Calculated properties

Ga7NP3Bi3 (R3m) | MVS | theoretical band-gap energy: 0.00 eV
InAlSe2 (indium aluminum selenide) (R3m, rhombohedral) | sX-LDA | theoretical band-gap energy: 0.00 eV
Mg2CdZnO4 (magnesium cadmium zinc oxide) (R3m, rhombohedral) | HSE06 hybrid DFT | theoretical band-gap energy: 3.10 eV
WMo2S2Se4 (Cm, monoclinic), under uniaxial strain of -1.2% in the [010] direction | HSE06+D3(BJ) | theoretical band-gap energy: 1.49 eV
WPd6Zn intermetallic (P4/mmm, tetragonal) | SCAN | theoretical band-gap energy: 0.00 eV
Hg2Zn4TeSSe4 (C2, monoclinic), +2.4% [100]/[010] shear strain | DD-r2SCANH | theoretical band-gap energy: 1.42 eV
BaSbO3 (R-3, rhombohedral) | DD-PBE0 | theoretical band-gap energy: 1.82 eV [experimental value: BaSbO3 (breathing-distorted cubic perovskite, Fm-3m): smallest direct gap 2.54 eV (powder, 300 K, diffuse reflectance spectroscopy)]
LiPt2Au9 intermetallic (P-3m1, trigonal) | HSE06 hybrid DFT | theoretical band-gap energy: 0.00 eV
Ag2SbOF5 (Imm2, orthorhombic) | evGW0@r2SCAN | theoretical band-gap energy: 4.83 eV
HgTe (F-43m) | vdW-DF3-opt1 | theoretical band-gap energy: 0.00 eV [experimental value: band gap 0 eV (a semimetal, at an unstated temperature)]
CsKBaMnBr6 (P3m1, trigonal) | HSE06 hybrid DFT | theoretical band-gap energy: 4.24 eV
Be5Hf intermetallic (P6/mmm, hexagonal) | rMS-RPBEl | theoretical band-gap energy: 0.00 eV
Ba4SrAu2S2O6 (C2/m) | HSE06 hybrid DFT | theoretical band-gap energy: 2.55 eV
In2Ga3N5 (I-4m2), at 2 GPa | HSE06 hybrid DFT | theoretical band-gap energy: 1.61 eV [experimental value: In2Ga3N5 (alloy, P63mc): band gap 2.05 eV (film, optical transmission)]
HfTi2Mo intermetallic (Immm, orthorhombic), using the HfTi2Cr cell parameters | DFT-LDA | theoretical band-gap energy: 0.00 eV
BaSnO3 (barium tin oxide) (R-3c, rhombohedral) | HSE06 hybrid DFT | theoretical band-gap energy: 2.63 eV [experimental value: BaSnO3 (cubic perovskite, Pm-3m): band gap 3.17 eV (single crystal, 5 K, optical absorption)]
LaAuSe2 (lanthanum gold selenide) (Pnnm, orthorhombic), using the LaAuS2 cell parameters | HSE06 hybrid DFT | theoretical band-gap energy: 1.90 eV
LaCuOTe (P4/nmm, tetragonal) | HSE06 hybrid DFT | theoretical band-gap energy: 2.25 eV [experimental value: band gap 2.4 eV (indirect)]
RbScZnBr4Cl2 (C2, monoclinic) | HSE06 hybrid DFT | theoretical band-gap energy: 4.38 eV
AlInGaBAs4 (Pm, monoclinic) | HSE06 hybrid DFT | theoretical band-gap energy: 0.92 eV
Mg2Zn2Se3Te (Cm, monoclinic) | DD-PBE0 | theoretical band-gap energy: 2.22 eV
Cs2PbCl2At2 (I4/mmm, tetragonal), at 1.5 gigapascals | DFT (PBEsol) | theoretical band-gap energy: 2.04 eV
MoN2 (molybdenum nitride) (P63/mmc, hexagonal), at 20 gigapascals | mBJ | theoretical band-gap energy: 1.33 eV
MgS (magnesium sulfide) (Pmmn, orthorhombic) | DFT (PBEsol) | theoretical band-gap energy: 3.25 eV